{"compound": "CuAl2-type CuIn2", "space_group": "I4/mcm", "method": "LDA", "density of states within about 0.2 eV of the Fermi level [states/eV per atom]": 0.350}
{"compound": "CsCl-type AgSc", "system": "at 2.5 GPa", "method": "revPBE", "density of states within about 0.2 eV of the Fermi level [states/eV per atom]": 0.834, "mean Fermi velocity [10⁵ m/s]": 4.433}
{"compound": "B2 caesium chloride", "experimental value": "band gap = 8.2 eV", "method": "r2SCAN", "theoretical smallest direct gap [eV]": 5.907}
{"compound": "WSiC2", "space_group": "P3m1", "system": "on the lattice of WAlC2", "method": "optB88-vdW", "density of states within about 0.2 eV of the Fermi level [states/eV per atom]": 0.322, "mean Fermi velocity [10⁵ m/s]": 3.762}
{"compound": "AlInNSb", "space_group": "#160", "method": "vdW-DF2", "remark": "doubtful", "mean Fermi velocity [10⁵ m/s]": 3.833}
{"compound": "beryllium (Be)", "space_group": "#194", "method": "r2SCAN", "density of states within about 0.2 eV of the Fermi level [states/eV per atom]": 0.054}
{"compound": "CsCl-type LaMg", "experimental value": "a = 3.963 Å (CsCl type)", "method": "PBEsol", "density [g/cm³]": 4.546, "mean distance to the nearest neighbour [Å]": 3.383, "lattice constant a [Å]": 3.906, "mean distance from the La site to its 8 nearest neighbours [Å]": 3.383}
{"compound": "rocksalt calcium monoselenide", "experimental value": "bulk modulus = 51 GPa (equation of state)", "method": "LDA", "bulk modulus [GPa]": 58}
{"compound": "TaWN2", "space_group": "Imm2", "method": "PBEsol", "density of states within about 0.2 eV of the Fermi level [states/eV per atom]": 0.336, "mean Fermi velocity [10⁵ m/s]": 5.634, "Drude plasma energy (mean over directions) [eV]": 5.365, "resistivity times mean free path, ρλ (mean over directions) [10⁻¹⁶ Ω m²]": 10.25}
{"compound": "RbLiO", "space_group": "P4/nmm", "method": "PBEsol", "remark": "without LO-TO splitting", "highest zone-center phonon frequency [cm-1]": 563}
{"compound": "cubic perovskite potassium metatantalate", "experimental value": "volume = 12.69 Å³/atom (298 K, diffraction)", "method": "LAK", "volume [Å³/atom]": 12.9}
{"compound": "Sn₂Ir₃S₂", "space_group": "#166", "method": "PBEsol", "bulk modulus [GPa]": 135}
{"compound": "NbTa₂TiGe₄", "space_group": "#119", "method": "PBEsol", "elastic constant C33 [GPa]": 366.9, "elastic constant C44 [GPa]": 25.63, "Poisson's ratio (Hill average)": 0.326, "longitudinal speed of sound in a polycrystal [km/s]": 4.950, "transverse speed of sound in a polycrystal [km/s]": 2.518, "elastic Debye temperature [K]": 324.3}
{"compound": "VTaCN", "space_group": "#187", "method": "PW91", "density of states within about 0.2 eV of the Fermi level [states/eV per atom]": 0.483, "mean Fermi velocity [10⁵ m/s]": 4.652}
{"compound": "sphalerite (zinc monosulfide)", "system": "+0.75% uniaxial strain along [111]", "method": "PBE", "energy relative to the unstrained cell [meV/atom]": 0.376, "uniaxial stress, positive in tension [GPa]": 0.839}
{"compound": "MoTi", "space_group": "#221", "method": "revPBE", "theoretical band gap [eV]": 0.00}